First-principles data

Compound & Space group & Case & Method & Remark & Result & observed \\
\hline
rhombohedral Bi2Se3 & - & 2D sheet, 3 layers & rSCAN & - & ionization energy 5.82 eV & - \\
LiAg & I41/amd, No. 141 & - & GGA-PBE & doubtful: the cell and its end members may not have kept one structure & mixing energy relative to Li and Ag in the P63/mmc structure -225.8 meV per atom & - \\
ordered Ge0.5Si2.5C & Pmm2, No. 25 & neutral C vacancy (site 2 of 2), 32-atom cell, from the pure elements & GGA-PBE & - & ΔE_f 1.54 eV & - \\
SrPdPt & Imma, No. 74 & - & WC & doubtful: it includes the strain energy of another functional's geometry & formation energy referenced to the Fd-3m phases of SrPt2 and SrPd2 -7.445 meV per atom & - \\
InSb3Se3Te3 & Cm, No. 8 & - & r2SCAN+D4 & doubtful: it includes the strain energy of another functional's geometry & formation energy from the elements -0.25 eV atom⁻¹ & - \\
TaWS2Se2 & P-6m2, No. 187 & neutral Se vacancy, 24-atom cell & LDA & doubtful & density of states N(E) averaged over approximately E_F ± 0.4 eV 0.337 states/eV per atom & - \\
Fe & Fm-3m & (111) surface, 7.9 Å film & GGA-PBEsol & doubtful & surface formation energy 3.19 J/m² & Fe (Im-3m): mean surface energy 2.1 J/m² (generally measured just below the melting point) \\
M'-YTaO4(010) surface & P2/c, No. 13 & 10.8 Å film & BLYP & - & CBM depth below vacuum 3.10 eV & - \\
orthorhombic perovskite CaMnO3 & - & substitutional N on the O site (5-fold site), 8.33% N & GGA-PBE & not the ground state & total spin magnetic moment of the cell 11 μ_B; largest single-site spin moment (m_max) 2.699 μ_B & - \\
alpha-Sn & Fd-3m & (111) surface, 11.5 Å film, hydrogen-capped & AM05 & - & ionization energy 4.48 eV & - \\
K2RhF6 & P-3m1, No. 164 & neutral H interstitial, 27-atom cell & GGA-PBEsol & - & density of states N(E) averaged over approximately E_F ± 0.4 eV 0.559 states/eV per atom; spin polarization near the Fermi level -42.22 %; total spin magnetic moment of the cell 2 μ_B; largest single-site spin moment (m_max) 0.442 μ_B & - \\
Ti3Mo4(110) surface & C2/m, No. 12 & 8.5 Å film & optB88-vdW & - & WF 4.53 eV & - \\
wurtzite GaN(10-10) surface & - & 8.3 Å film & WC & - & CBM depth below vacuum 4.39 eV & electron affinity 4.06 eV ((10-10) face, scanning tunnelling spectroscopy in vacuum) \\
WSSe & R3m, No. 160 & 2D sheet, 2 layers & r2SCAN+rVV10 & - & theoretical E_g 1.20 eV & WSSe (R3m): optical gap 1.84 eV (film, 1 layer, photoluminescence band centre) \\
Cd3SSeTe & P3m1, No. 156 & neutral Te vacancy, 24-atom cell, from the pure elements & PET-OMat-S+D3(BJ) (machine-learned potential) & - & ΔE_f 2.00 eV & - \\
NbW3Se4Te4 & Pm & - & LDA & doubtful & density of states N(E) averaged over approximately E_F ± 0.4 eV 0.315 states/eV per atom & - \\
Zr4CdSnC2 & P-6m2, No. 187 & substitutional Pb on the Sn site, 1 in 4 & LDA & - & substitution energy E_sub 0.46 eV & - \\
CsRbB2C14 & Cm & neutral B vacancy, 36-atom cell, from the pure elements & SevenNet-l3i5 (machine-learned potential) & - & ΔE_f 6.14 eV & - \\
Ge2CO2 & I-4m2, No. 119 & 2D sheet, 1 layer & PBE0@PBE & - & ionization energy 8.76 eV & - \\
Pt2Al3 & P-3m1 & neutral Al vacancy (6-fold site), 30-atom cell & GGA-PBE & doubtful & density of states N(E) averaged over approximately E_F ± 0.4 eV 0.226 states/eV per atom & - \\
wurtzite CdS & - & neutral F interstitial, 36-atom cell & GGA-PBEsol & - & maximum host-atom displacement 0.212 Å & - \\
ZnSnI4Br2 & - & 2D sheet & rSCAN & - & ionization energy 6.64 eV & - \\
ordered WTe1.25Se0.75 & - & 2D sheet & GGA-PBEsol & doubtful: the cell and its end members may not have kept one structure & enthalpy of mixing from the two-dimensional end members WTe2 and WSe2 of the same structure type 10.97 meV per atom & - \\
In3GaS4 & Pm & - & PBE+D3(BJ) & doubtful & average ε_∞ 7.099 & - \\
ordered GaTe0.5Se0.5 & Cm, No. 8 & - & r2SCAN+D3(BJ) & - & directionally averaged hole effective mass (harmonic mean) 0.444 mₑ & - \\
TaWSe2Te2 & P3m1, No. 156 & neutral Se vacancy (next to 3 W), 24-atom cell & rev-vdW-DF2 & doubtful: the cells may differ in a second way, such as a distortion that only some of them made, so their differences needn't come from the stated change & density of states N(E) averaged over approximately E_F ± 0.4 eV 0.488 states/eV per atom & - \\
BiAuO3 & Ama2 & (010) surface, 13.2 Å film & LDA & - & ionization energy 5.68 eV & - \\
TaNbP2 & Imm2 & (100) surface, 6.6 Å film & r²SCAN & - & surface formation energy 2.78 J/m² & - \\
TaTe4 & P4/mcc & - & r²SCAN & - & volume per atom 30.3 Å3/atom & TaTe4 (P4cc): volume 28.89 Å³/atom (diffraction) \\
1T-PtSe2 & P-3m1, No. 164 & 2D sheet, 1 layer & rev-vdW-DF2 & - & ionization energy 5.68 eV & - \\
Si3C2Ge & I-4m2 & - & PET-OMAD-S (machine-learned potential) & - & formation energy from the elements 0.11 eV atom⁻¹ & - \\
Ge2Si & I-4m2 & (100) surface, 8.0 Å film, hydrogen-capped & revPBE & - & ionization energy 4.51 eV & - \\